DFT results

hexagonal carborundum in P-6m2, #187 / DFT-PBEsol / formation energy from the elements -0.1 eV/atom; vs lab value: SiC (cubic, beta, F-43m): formation enthalpy = -65.3 kJ/mol (298.15 K)
orthorhombic HfCo5NiGe6 in Cmm2, #35, at 5 GPa / DFT-r2SCAN / electronic DOS in a window of about ±0.4 eV centered on the Fermi energy 0.559 states/eV per atom / degree of spin polarisation around E_F 3.49 % / largest single-site spin moment (m_max) 0.537 μ_B
rutile titanium(IV) oxide in P4_2/mnm, #136, at 7.5 GPa / GW (G0W0 from PBE) / theoretical minimum direct energy gap 3.229 eV; vs lab value: TiO2 (rutile, P42/mnm) at ambient pressure: smallest direct gap = 3.2 eV
scheelite SrWO4 in I41/a, at 8 GPa / DFT-PBE / theoretical minimum direct energy gap 4.428 eV
rhombohedral magnesium germanium nitride in R3m, #160, +1.5% biaxial strain in the (0001) plane, other dimensions held / DFT-PBEsol (remark: without LO-TO splitting) / top zone-centre optical mode 801 cm-1
orthorhombic In2GaAlSb4 in Fmm2, #42, -0.75% biaxial strain in the (001) plane / DFT (LDA) / theoretical VBM–CBM gap 0.0 eV
hexagonal ruthenium monosilicide in P6_3/mmc, #194, started as NiAs type / DFT (LDA) / volume 14 Å3/atom
Ge2SSe in R-3m, at 0.5 GPa / DFT-PBEsol / lattice constant a 3.847 Å / lattice constant c 18.81 Å / volumetric mass density 5.295 g/cm³ / average distance from each atom to its closest neighbor 2.699 Å / distance from selenium to the closest atom in its first coordination shell 2.760 Å / longest Se bond length in the first coordination shell 2.760 Å
monoclinic W2Mo5 in C2/m, #12, -1% uniaxial strain along [001] / SevenNet-l3i5 (machine-learned potential) / volume 16 Å3/atom
InAl2P2As in P3m1 / DFT-PBEsol / volume 23 Å3/atom
orthorhombic CsRbAl2BrCl5 in Imm2, #44 / DFT-PBEsol / volumetric mass density 3.111 g/cm³ / average distance from each atom to its closest neighbor 2.662 Å / lattice constant a 7.253 Å / unit cell dimension b 7.322 Å / lattice constant c 10.64 Å / ⟨d⟩ from the Al site to its 6 NNs 2.605 Å
trigonal CoPtCu in P3m1, #156 / DFT-PBE (remark: not the ground state) / electronic DOS in a window of about ±0.4 eV centered on the Fermi energy 1.042 states/eV per atom / largest single-site spin moment (m_max) 1.898 μ_B
monoclinic CoNiCu in C2, #5, -4.5% biaxial strain in the (010) plane / MACE-MPA-0 (machine-learned potential) / volume 11 Å3/atom
monoclinic InGaAlN3 in Cm, #8 / HSE06@PBE / theoretical VBM–CBM gap 2.3 eV
orthorhombic P2TeO8 in Pnnm, #58, +4.5% biaxial strain in the (001) plane, other dimensions held / DFT-PBE / ΔE vs. the undeformed cell 15.74 meV atom⁻¹ / average in-plane stress (tensile positive) 4.574 GPa
tetragonal W3MoGe3Si5 in P4mm, #99, -1.2% biaxial strain in the (001) plane / DFT-PBEsol / electronic DOS in a window of about ±0.4 eV centered on the Fermi energy 0.177 states/eV per atom / ΔE vs. the undeformed cell 6.197 meV atom⁻¹ / average in-plane stress (tensile positive) -5.947 GPa
orthorhombic Ru3Co5 in Pmm2, #25 / DFT-PBEsol / electronic DOS in a window of about ±0.2 eV centered on the Fermi energy 1.144 states/eV per atom / degree of spin polarisation around E_F -8.67 % / largest single-site spin moment (m_max) 1.720 μ_B
Y2GeSnO7 in Cm / DFT-PBE / lattice constant a 6.916 Å / unit cell dimension b 9.435 Å / lattice constant c 5.277 Å / volumetric mass density 4.735 g/cm³ / average distance from each atom to its closest neighbor 1.923 Å / interaxial angle β in the conventional cell 101.4 °
Mg2SiO4 in P-3m1, +3% biaxial strain in the (10-10) plane, other dimensions held / rigid-ion Morse (force field) / lowest zone-centre optic mode frequency (negative when imaginary) 90.31 cm-1
TiV2NbO8 in Cmmm, +1.2% biaxial strain in the (100) plane / DFT-PBEsol / magnetization M 0.2 Bohr magnetons per atom
tetragonal PbCaHf2O6 in P4/mmm, #123 / DFT-PBEsol / theoretical VBM–CBM gap 3.2 eV
tetragonal HgClI in P-4m2, #115, +3% shear strain between [100] and [001] / PBEsol+D3 (remark: doubtful) / reciprocal of the direction-averaged inverse hole effective mass 0.562 m₀
trigonal Cu2GaScO4 in P-3m1, #164, on the lattice of Cu2GaAlO4 / PBE+U / theoretical VBM–CBM gap 1.8 eV
tetragonal CoNi in P4/mmm, #123, -0.75% biaxial strain in the (001) plane / DFT-PBEsol / lattice constant a 2.425 Å / lattice constant c 10.50 Å / volumetric mass density 9.487 g/cm³ / average distance from each atom to its closest neighbor 2.425 Å / distance from nickel to the closest atom in its first coordination shell 2.425 Å / longest Ni bond length in the first coordination shell 2.459 Å
PbCdSe2 in R-3m / DFT-r2SCAN / reciprocal of the direction-averaged inverse hole effective mass 0.470 m₀
tetragonal Ti2Zn in I4/mmm, #139, on the lattice of Hf2Zn / PET-MAD-S 1.6 (machine-learned potential) / isotropic shear modulus μ (Hill approximation) 34.12 GPa / Hill-averaged Young's modulus 85.04 GPa / stiffness matrix element C11 99.26 GPa / stiffness matrix element C12 29.05 GPa / stiffness matrix element C13 48.15 GPa / stiffness matrix element C33 60.49 GPa
Na2PtH6 in Fm-3m, +2% biaxial strain in the (001) plane / DFT-PBEsol / ΔE vs. the undeformed cell 1.042 meV atom⁻¹ / average in-plane stress (tensile positive) 0.944 GPa
TaSnS4, sheet, +1.2% biaxial strain in its plane / DFT-PBE / average distance from each atom to its closest neighbor 2.505 Å / thickness d from the bottommost to the topmost atom 2.841 Å / distance from tin to the closest atom in its first coordination shell 2.632 Å / longest Sn bond length in the first coordination shell 2.682 Å
cubic In4PN3 in P-43m, #215 / DFT-HSE06 / theoretical VBM–CBM gap 0.0 eV
orthorhombic Sn5Ge3O8 in Imm2, #44, +2.25% biaxial strain in the (001) plane, other dimensions held / DFT-r2SCAN / CBM effective mass 0.28 m₀
rock salt lead monoselenide / DFT-PBEsol / volume 28 Å3/atom; vs lab value: volume = 28.67 Å³/atom (298 K, diffraction)
PtPdSi2 in Pmn21, +1% uniaxial strain along [010] / DFT-PBE / electronic DOS in a window of about ±0.2 eV centered on the Fermi energy 0.242 states/eV per atom / ΔE vs. the undeformed cell 0.945 meV atom⁻¹ / σ (uniaxial, tension positive) 1.814 GPa